Calculated properties

With MS2, we obtain for rock-salt HfC (Fm-3m) (+1% biaxial strain in the (110) plane, other dimensions held) a mean density of states in a window of roughly ±0.2 eV centred on EF of 0.133 states/eV per atom.
With LDA, we obtain for wurtzite ZnS (P63mc) a calculated band gap of 2.1 eV. Experimentally, it has a band gap of 3.91 eV (2H, 2 K, gap at Gamma).
Calculations on the scandium indium gallium oxide ScIn2GaO6 (R3, rhombohedral) (biaxial ε∥ = -2%, (0001) plane) with LDA yield a conduction-band effective mass of 0.29 m0.
Calculations on rock-salt hafnium mononitride with MS2 yield an average volume per atom of 11 Å^3/atom. In the lab, it shows a volume of 11.53 Å³/atom (diffraction).
With rSCAN, we obtain for willemite-II Si3N4 (I-43d) (remark: doubtful: it includes the strain energy of another functional's geometry) a relative total energy (P31c phase taken as zero) of 97.02 meV atom⁻¹.
With vdW-DF-cx, we obtain for α-lead(II) fluoride an average volume per atom of 16 Å^3/atom. When it is measured, the volume is 15.91 Å³/atom (diffraction).
Calculations on the Ag-In compound Ag2In (P63/mmc, hexagonal) (pressurized to 5 GPa) with GGA-PBE yield a calculated band gap of 0.0 eV.
With GGA-PBEsol, we obtain for the Ru-Ni compound Ru3Ni (Pmmm, orthorhombic) a mean density of states in a window of roughly ±0.2 eV centred on EF of 1.207 states/eV per atom and a ⟨vF⟩ of 3.773 10⁵ m/s.
Calculations on HgPb2TeO6 (Fm-3m) with HSE06 yield a calculated min. direct gap of 1.339 eV.
Calculations on grattarolaite (Fe3PO7) (R3m) with MACE-MPA-0 (machine-learned potential) (remark: not the ground state) yield a frequency of the lowest Γ-point optical mode (negative values denote imaginary frequencies) of 20.07 cm^-1.
With SevenNet-l3i5 (machine-learned potential), we obtain for WC-type molybdenum phosphide (biaxial ε∥ = -1.2%, (0001) plane) a strain energy per atom of 3.676 meV atom⁻¹ and an avg. in-plane stress (+ = tension) of -3.363 GPa.
With r²SCAN, we obtain for Pb2ZrTiO6 (P4mm) a formation energy per atom of -2.6 eV per atom.